DFT results

double perovskite MoFeCa$_{2}$O$_{6}$ | r²SCAN+U | mean atomic volume 11.7 Å3/atom; vs measured: volume = 11.52 Å³/atom (diffraction)
GaInCu$_{2}$Te$_{4}$ in I-4, tetragonal, temperature: 300, mass of: Te, mass: 32.0 | Boltzmann equation in r²SCAN+rVV10, with Te's mass set to 32 | wave-like tunneling fraction of the lattice thermal conductivity at 300 K from the Boltzmann transport equation in r2SCAN with the mass of one element altered 0.79 % | four-phonon contribution to the total scattering rate of heat-carrying phonons at 300 K with one element's mass modified (BTE, r2SCAN) 21.0 % | mean free path Λ$_{50}$ at which the normalized cumulative κ$_{lat}$ reaches 0.5 (r²SCAN BTE, one element's mass modified, T = 300 K) 233.7 nm | κ$_{ph}$,a (300 K, r2SCAN BTE, modified mass for one atomic species) 11.71 W/mK | r2SCAN lattice thermal conductivity κ$_{lat}$ in the b direction at 300 K from the Boltzmann transport equation with one element's mass altered 11.71 W/mK | lattice thermal conductivity along the c axis at 300 K (BTE, r2SCAN, one element's mass modified) 10.99 W/mK
V$_{5}$TiC$_{6}$ in C2/m, monoclinic | DFT (r2SCAN) | plasma energy ħω_p (r2SCAN) 4.79 eV | electrical resistivity of a square nanowire 8 nm wide at 300 K (r2SCAN) 52.9 uOhm cm | ρ$_{ph}$(77 K) from Ziman's formula with r2SCAN 4.25 uOhm cm | Drude relaxation time at 300 K (r2SCAN) 4.7 fs | temperature coefficient of the phonon-limited resistivity at 300 K 0.424 % per K | ratio of the largest to the smallest principal resistivity calculated with r2SCAN 1.39
Cr2MoO6 in P42/mnm | r²SCAN+U | mean atomic volume 10.3 Å3/atom
GaV3O8 in Cm | r²SCAN+rVV10 | theoretical density 4.35 g/cm^3 | signed distance to the hull of all other phases (positive above) 25 meV/atom | energy of cohesion 5.87 eV atom⁻¹
Mg$_{3}$BN$_{3}$ (magnesium boronitride) in P6$_{3}$/mmc, hexagonal | DFT (r2SCAN) (remark: without LO-TO splitting) | highest-frequency Γ mode without LO–TO splitting 1848 cm-1
Cs2SnTe2Se in C2/m | r²SCAN+rVV10 | B$_{0}$ 11 GPa
Zn$_{5}$Te$_{4}$S in R3m, rhombohedral | DFT (r2SCAN) | max. principal κ$_{L}$ (300 K, BTE, r2SCAN) 6.10 W/mK
V$_{3}$Mg$_{3}$CuKO$_{12}$ in C2/c, monoclinic | r²SCAN+U | calculated E$_{gap}$ 2.37 eV
Sn$_{3}$RhSr in I4mm, tetragonal | DFT (r2SCAN) | mean atomic volume 25.7 Å3/atom
TiTe$_{3}$ (titanium tritelluride) in P2$_{1}$/m, monoclinic | rev-vdW-DF2 | theoretical density 6.64 g/cm^3 | signed distance to the hull of all other phases (positive above) 26 meV/atom | Fermi-level density of states 0.39 per eV per atom
Ti$_{4}$Sr$_{3}$BaO$_{12}$ in I4mm, tetragonal | Boltzmann equation in the hybrid HSE06 | HSE06 anisotropy ratio (max/min) of the lattice thermal conductivity at 300 K 1.59 | phonon thermal conductivity κ$_{ph}$ at 300 K in the direction of poorest heat conduction, calculated with HSE06 2.94 W/mK | average frequency-normalised phonon broadening at 300 K at the HSE06 level 6.1 % | average κ$_{L}$ at 300 K (HSE06, BTE) 4.10 W/mK
TbNaSe$_{2}$ in R-3m, rhombohedral | hybrid DFT (HSE06) (remark: 4f levels left out) | calculated minimum direct energy gap 3.62 eV
Y$_{3}$As$_{2}$Se in Immm, orthorhombic, (010) face | DFT (r2SCAN) | E$_{surf}$ 0.70 J m⁻²
ZnLa$_{2}$BaO$_{5}$ in I4/mcm, tetragonal | r²SCAN, quasi-harmonic to first order | mean linear thermal expansion coefficient at 300 K from r2SCAN 13.8 ppm/°C | average linear thermal expansion coefficient from 300 to 1000 K calculated with r2SCAN 14.7 ppm/°C | thermodynamic Gruneisen parameter γ$_{th}$ at T = 300 K from the r2SCAN meta-GGA 2.04 | isochoric temperature derivative of pressure at 300 K from r2SCAN 4.78 MPa/K
PdPS (palladium phosphide sulfide) in Pbcn, orthorhombic | r²SCAN+rVV10 | calculated E$_{gap}$ 1.03 eV; vs measured: optical gap = 1.38 eV (single crystal, 298 K, optical transmission)